SmMoO4Br (C2/m, monoclinic), (001)-oriented surface by band alignment in G0W0 (on r²SCAN's bands) (remark: 4f levels left out) → ionization energy (G0W0) 8.75 eV
defect chalcopyrite manganese thiogallate, start: HSE06 by spin-polarised G₀W₀@HSE06 (with r²SCAN+U's spin-orbit coupling added) → Eg (HSE06+G0W0+SOC) 4.19 eV, CBM spin splitting (G0W0+SOC, HSE06 starting point) 0.00 eV, HSE06+G0W0+SOC energy of the lowest empty d level relative to the conduction band minimum 0.51 eV
MgSO4 (Cmcm) by HSEsol → calculated bandgap energy 7.87 eV
Cu2CdGeTeSe3 (Cm) by r2SCAN meta-GGA → total magnetic moment per atom 0.00 μ_B/atom
CeNi2Al5 (Immm, orthorhombic) by r2SCAN meta-GGA → maximum local magnetic moment 0.91 μB, magnetisation μ0M 0.00 T, magnitude of the spin polarization at the Fermi level 0.00 %, energy of the lowest non-ferromagnetic order relative to the ferromagnetic state -6 meV per magnetic atom
Nb2PdTe6 (C2/m, monoclinic) by r²SCAN+rVV10 → ρ_calc 7.15 g/cm^3, ΔE vs. competing phases 9 meV/atom, cohesion energy 4.14 eV/atom, Fermi-level density of states 0.25 per eV per atom
Sc3Hf5N8 (R-3m) by r2SCAN meta-GGA → bulk modulus B 254 GPa
BaAu5 (P6/mmm), (20-21) surface by r2SCAN meta-GGA → molecular N2 adsorption energy (DFT, r2SCAN) -0.18 eV
high-temperature barium metasilicate, interstitial carbon atom (C_i) by r2SCAN meta-GGA (remark: with the framework broken) → binding energy Eb of one inserted C atom -4.67 eV
Bi2Cd3Al2Te3 (R3m, rhombohedral) by HSE06 hybrid DFT → calculated Eg (direct) 0.67 eV, calculated band gap with SOC 0.12 eV
In5SnSb3Te (P1, triclinic) by HSE06 hybrid DFT → calculated bandgap energy 0.30 eV
orthorhombic BaCu2Se2 by HSE06 hybrid DFT → calculated bandgap energy 1.69 eV; vs observed: band gap = 1.63 eV (diffuse reflectance)
SrCu2Sb2 (I4/mmm, tetragonal) by r2SCAN meta-GGA → volume 23.0 Å³ per atom
Rb2Ga2B2P4O16(OH)2 (P1, triclinic) by a fit to the RPA's screening (on r²SCAN's bands) → inverse screening length 1.43 Å⁻¹
permingeatite (Cu3SbSe4) by r2SCAN meta-GGA → ρ_calc 5.75 g/cm^3, ΔE vs. competing phases -7 meV/atom, Fermi-level density of states 0.25 per eV per atom; vs observed: density = 6 g/cm³ (298 K, pycnometric)
K2Na2NbW3O12 (Pmm2, orthorhombic), (100)-oriented surface by r2SCAN meta-GGA → E_surf 1.07 J/m2
Pt2AgH2 (I4/mmm, tetragonal), (001)-oriented surface by RPBE → adsorption energy of atomic hydrogen at the GGA-RPBE level -0.43 eV
Sr2ZnMoO6 (P21/c, monoclinic) by an optimally tuned hybrid (PBE-based) → tuned fraction of short-range exact exchange 21.2 %, spread Ω of the Wannier function used in the optimal tuning 1.27 Å²
PbBi2Se4 (R-3m) by vdW-DF-cx → ρ_calc 7.86 g/cm^3, ΔE vs. competing phases 0 meV/atom
Fe9Al15O32 (C2/m, monoclinic) by r2SCAN meta-GGA → heat of formation -2.65 eV/atom
aluminium telluride (Cc, monoclinic) by HSE06 hybrid DFT → calculated Eg (direct) 2.30 eV, calculated band gap with SOC 2.01 eV; vs observed: Al2Te3 (hexagonal, P63mc): band gap = 2.3 eV; Al2Te3 (phase not stated): band gap = 2.4 eV
B32 LiZn by DFT (PBEsol) → heat of formation -0.20 eV/atom
ScAl7V24O72 (P-1, triclinic) by HSE06 hybrid DFT → calculated bandgap energy 3.92 eV
TiTa2C3 (Immm, orthorhombic), single sulfur impurity atom by r2SCAN meta-GGA → S solution enthalpy 0.24 eV, S solution enthalpy at saturation 2.22 eV, ΔV per S atom 9.8 Å3
Ruddlesden-Popper barium orthoplumbate by r²SCAN+rVV10 → volume 17.5 Å³ per atom; vs observed: volume = 17.44 Å³/atom (diffraction)
Sr3Au2 (R-3) by r2SCAN meta-GGA → ρ_calc 6.56 g/cm^3, ΔE vs. competing phases -6 meV/atom, cohesion energy 3.14 eV/atom, Fermi-level density of states 0.54 per eV per atom
Sc3PtSi3 (Pnma) by r2SCAN meta-GGA → volume 17.2 Å³ per atom
CuHf15O32 (P1, triclinic) by PBE0 → heat of formation -3.37 eV/atom
Ti4ZnGa3 (Fmmm, orthorhombic), (012)-oriented surface by r2SCAN meta-GGA → E_surf 1.79 J/m2
Ti5Sn5O14 (P1, triclinic) by DFT (PBEsol) → volume 13.7 Å³ per atom
Zn2Al2S5 (P21) by r2SCAN meta-GGA → heat of formation -1.14 eV/atom
Er2Ni21B6 (Fm-3m), (100) surface by r2SCAN meta-GGA → E_surf 2.36 J/m2